Computed values

Within DFT (PBEsol), a substitutional Mn impurity at the Fe site in NaFe₄Sb₁₂ skutterudite (1 in every 8 substituted) is found to have a unit-cell edge length a of 9.094 Å, a mean distance between the dopant and its 6 nearest neighbours of 2.598 Å and a relative change in volume per atom of 0.688 %. A substitutional Cl impurity at the O site (site 1 of 2) in Ti₃O (P-31c, trigonal) (1 in every 12 substituted) was studied in r2SCAN+rVV10, where its substitution energy E_sub equals 5.34 eV. Within DFT (PBE), MgZnSe₂ (10-10) (P6₃mc, hexagonal) (3.6 Å thick film) is found to have an average nearest-neighbor distance ⟨dNN⟩ of 2.427 Å, a separation of the film's two opposite outermost atomic planes of 2.476 Å and a shortest interatomic distance of 2.390 Å. A substitutional Se impurity at the S site (site 3 of 3) in Mo₄S₃Te₅ (Cm, monoclinic) (1 in every 6 substituted) was studied in r2SCAN+rVV10, where its substitution energy E_sub equals 0.41 eV. MgZn₂O₃ (100) (C2/m, monoclinic) (8.9 Å thick film) was studied in DFT (LDA), where its E_vac − E_VBM equals 4.99 eV. The (11-20) surface of InAlNSb (P3m1) (7.8 Å film) was studied in DFT (PBEsol), where its E_surf equals 0.21 J m-2. Within DFT (PBE), Hf₃TiC₂N₂ (P4mm, tetragonal) is found to have an atomic volume of 11.7 Å³/atom. NiSi (Pmmn, orthorhombic) was studied in DFT (PBEsol), where its atomic volume equals 11.3 Å³/atom. As measured, NiSi (Pnma) has a volume of 12.15 Å³/atom (diffraction). Within WC, B2 TiFe is found to have a density of states N(E) averaged over approximately EF ± 0.2 eV of 0.301 states/eV per atom and a Fermi-surface average of vF of 3.970 10⁵ m/s. Within PBE+D3(BJ), a two-dimensional structure of InGaSe₂ (R3m, rhombohedral) (3-layer) is found to have an average nearest-neighbor distance ⟨dNN⟩ of 2.571 Å, a separation of the outermost nuclei along the surface normal of 21.42 Å and an average spacing between neighboring layers of 8.148 Å. B₆N₃AsP₂ (P31m, trigonal) was studied in PBEsol0, where its calculated VBM–CBM gap equals 1.79 eV. A neutral Zn vacancy in zinc-blende ZnS (Zn-rich limit, 32-atom supercell) was studied in PET-OMat-S (machine-learned potential), where its E_f equals 4.20 eV.